Calculated properties

We ran GGA-PBE on GaAl2N2As in I-4m2 and found that its energy of formation is -0.48 eV/atom.

We ran optB88-vdW on P-Ti3AlC (-1.5% (001) biaxial strain) and found that its calculated band gap is 0.00 eV.

We ran r²SCAN on CaPt5 in P6/mmm (remark: doubtful) and found that its phonon-limited resistivity at 300 K is 17.2 μΩ cm.

When TiTaNb2N4 in P4mm, No. 99 is calculated with r2SCAN+SOC, the density of states within about 0.2 eV of the Fermi level is 0.432 states/eV per atom.

When AlBN2 in P3m1, No. 156 is calculated with LDA, the calculated band gap is 4.02 eV.

When Rh in Fm-3m is calculated with GGA-PBE, the volume is 14.2 Å³/atom. In experiments on it, the volume is 13.75 Å³/atom (diffraction).

When stishovite (SiO2) in P4_2/mnm, No. 136 is calculated with GGA-PBEsol (remark: without LO-TO splitting), the top optical phonon is 926 cm-1. When it is measured, the highest zone-centre phonon is 966.2 cm⁻¹ (Raman).

When Au2AgIn in P3m1 is calculated with LDA, the volume is 17.7 Å³/atom.

We ran EAM (force field) on Ti2PtAl in I4/mmm (remark: doubtful: it relaxed to a cell whose proportions differ from the given one's by over 8%) and found that its shear modulus (Hill average) is 30.63 GPa, its Young's modulus (Hill average) is 84.84 GPa, its elastic constant C11 is 139.6 GPa, its elastic constant C12 is 105.1 GPa, its elastic constant C13 is 116.1 GPa and its elastic constant C33 is 159.6 GPa.

We ran GGA-PBEsol on MgHgS2 in P-4m2 and found that its elastic constant C13 is 51.92 GPa, its elastic constant C33 is 65.22 GPa, its elastic constant C44 is 24.56 GPa, its Poisson's ratio (Hill average) is 0.370, its longitudinal speed of sound in a polycrystal is 4.016 km/s and its transverse speed of sound in a polycrystal is 1.824 km/s.

We ran WC on O3-NaRhO2 in R-3m (-4.5% biaxial strain in the (0001) plane, other dimensions held) and found that its calculated smallest direct gap is 1.435 eV. In the lab, unstrained NaRhO2 (R-3m) shows a band gap of 1.8 eV (298 K, UV-vis diffuse reflectance).

When cubic Na2S is calculated with GGA-PBEsol, the volume is 22.9 Å³/atom. When it is measured, the volume is 23.39 Å³/atom (diffraction).